Calculated properties

With r²SCAN+U, we obtain for Cr₅O₁₂ in No. 60 an elongation of the equilibrium shape of 1.27, a flatness of the equilibrium shape of 1.04, a share of the equilibrium shape on its main form of face of 23 %, a mean surface energy of the equilibrium shape of 0.76 J/m², a formation energy of a 5 nm particle of -1.753 eV per atom and a sphericity of the equilibrium shape of 0.93.
Calculations on BaSrAlTaO₆ in No. 129 with an optimally tuned hybrid with spin-orbit coupling yield a computed band gap of 5.8 eV.
Calculations on MoCr₄C₄N in No. 150 with r²SCAN yield a shear modulus of 260 GPa and a Young's modulus of 630 GPa.
Calculations on Mn₄VN₅ in No. 139 with r²SCAN yield a density of 6.17 g/cm³, an energy above competing phases of 36 meV/atom, a cohesive energy of 4.86 eV/atom and a states at Fermi level of 0.33 per eV per atom.
With DD-r²SCANH with spin-orbit coupling, we obtain for pyrochlore Lu2Ge2O7 in Fd-3m a computed band gap of 6.5 eV.
With HSE06, we obtain for Ba₆SbO₄(AsO₄)₃ in No. 160 a computed band gap with spin-orbit coupling of 5.42 eV.
Calculations on indium(I) tetrafluoroborate(403) surface in No. 62 with r²SCAN+rVV10 yield a surface energy of 0.2 J/m2.
Calculations on a (10-10)-oriented surface of TlNi₂GeO₃(AsO₄) in No. 159 with r²SCAN+U+rVV10 yield a surface energy of 0.9 J/m2.
With r²SCAN+rVV10, we obtain for Nb₅SbSe₃ in No. 8 a magnetic moment of 0.0 μB/atom.
Calculations on N-niobium pentoxide with HSE06 yield a computed band gap of 2.9 eV. Experimentally, Nb2O5 (orthorhombic, Pbam) has a band gap of 3.5 eV.
Calculations on LiSrAl₂N₃ in No. 12 with HSE06 yield a computed least direct gap of 4.20 eV, a computed band gap with spin-orbit coupling of 4.20 eV, a density of 3.75 g/cm³ and an energy above competing phases of 59 meV/atom.
With HSE06, we obtain for monoclinic Ga2S3 in Cc a computed band gap of 3.1 eV. Measurements on Ga2S3 (Cc) find a band gap of 3.05 eV (monoclinic, single crystal, 300 K, thermoreflectance).
With r²SCAN, we obtain for YAl₁₅N₁₆ in No. 25 a magnetic moment of 0.0 μB/atom.
With HSE06, we obtain for wurtzite cadmium selenide a computed least direct gap of 1.58 eV. In the lab, it shows a band gap of 1.7 eV (hexagonal).
With r²SCAN, we obtain for FeCo₂Ge₂As₄ in No. 14 a density of 7.27 g/cm³ and a cohesive energy of 3.79 eV/atom.
With r²SCAN+rVV10, we obtain for Ca₂AuN in No. 63 a volume of 19 Å³/atom. In experiments on it, the volume is 19.89 Å³/atom (diffraction).
Calculations on GdSeI in No. 59 with HSE06 yield a computed band gap of 3.1 eV.
Calculations on Sc₂Hf₅O₁₃ in No. 1 (ion: Cu, by: interstitial, directions: 1) with HSE06 (on a learned potential's structures, which DFT didn't relax again where its forces were small, with any size correction from that potential's own relaxations, and in HSE06's lattice) (remark: here with no correction for the supercell's size) yield a migration barrier for interstitial Cu along the easiest path, by HSE06 of 1.53 eV.
With r²SCAN, we obtain for Fe₂TaN₃ in No. 36 a density of 7.81 g/cm³, an energy above competing phases of 154 meV/atom and a cohesive energy of 5.76 eV/atom.
With r²SCAN+U, we obtain for Ba₂MnO₃(10-1) surface in No. 15 an ionization potential of 2.7 eV.
With r²SCAN+rVV10, we obtain for KPtBi in No. 63 a bulk modulus of 28 GPa.
Calculations on BaLuGaO₂S₂ in No. 62 with an estimate of Ce³⁺'s light (r²SCAN+U ΔSCF and a learned potential's force constants, scaled to measurement) yield an estimated energy of Ce³⁺'s 5d-4f emission of 1.79 eV.
Calculations on NiFeTe in R3m with r²SCAN yield a magnetic moment of 0.0 μB/atom.
With r²SCAN, we obtain for LiY7Ir16O48 in Cm a volume of 12 Å³/atom.
With r²SCAN+rVV10, we obtain for BaCuGeO in No. 139 a formation energy of -1.3 eV/atom.
With r²SCAN+rVV10, we obtain for Al₄BiSb₃ in No. 31 a density of 4.75 g/cm³, an energy above competing phases of 16 meV/atom and a cohesive energy of 3.40 eV/atom.
With r²SCAN+rVV10, we obtain for BiScCrO₇ in No. 147 a shear modulus of 27 GPa and a Young's modulus of 69 GPa.
With r²SCAN, we obtain for Mo2GaB2 in P4/mbm a magnetic moment of 0.0 μB/atom.
With r²SCAN, we obtain for LiAlSiO₄ in No. 62 a bulk modulus of 147 GPa.
With r²SCAN+rVV10, we obtain for HgCd₃₅Te₂₄Se₁₂ in No. 115 a magnetic moment of 0.0 μB/atom.
With PBEsol, we obtain for Ni₄Ga₃Sn₂ in No. 139 a formation energy of -0.3 eV/atom.
Calculations on Ba3HfSn2O9 in P4/mmm with r²SCAN yield a bulk modulus of 163 GPa.